crystal, symmetry, theory, result, expt.
Bi5TiLi11, Cm, DFT (r2SCAN), shear modulus μ 21 GPa; E-modulus 51 GPa, -
Hf3Te, Pm-3m, DFT (r2SCAN), "vF (rms) 4.64 10⁵ m/s; ωp,a 4.66 eV; b-axis plasma energy ħω_p 4.66 eV; intraband plasma frequency for c-axis polarisation 4.66 eV", -
ZnZrCl6, P-31c, r2SCAN+rVV10, volume 24.8 Å³ per atom, -
double perovskite NbInSr2O6, P21/c, DFT (r2SCAN), volume 13.4 Å³ per atom, volume 13.35 Å³/atom (diffraction)
Pa2Co6C, Fm-3m, DFT (r2SCAN), volume 12.5 Å³ per atom, -
Ba5OS4, R-3m, hybrid DFT (HSE06), magnetic moment 0.00 μ_B/atom, -
Al3Pd4Ge, R3, "r2SCAN, from the Fermi surface", average Drude plasma frequency 4.55 eV, -
WHfLi2O6, R3, DFT (r2SCAN), "lattice thermal conductivity along the most conductive direction at 300 K (BTE, r2SCAN) 5.80 W m⁻¹ K⁻¹", -